At the r2SCAN meta-GGA level, a neutral Se vacancy defect (site 2 of 2) in trigonal Mo2S2SeTe (P3m1) (36-atom cell, from the pure elements) (remark: doubtful: it includes the strain energy of another functional's geometry) shows an E_form of 2.91 eV.

According to rigid-ion Morse (force field), ZnAl2O4 spinel (Fd-3m) has a cell volume per atom of 9.3 Å³ per atom. In experiments on it, the volume is 9.44 Å³/atom (diffraction).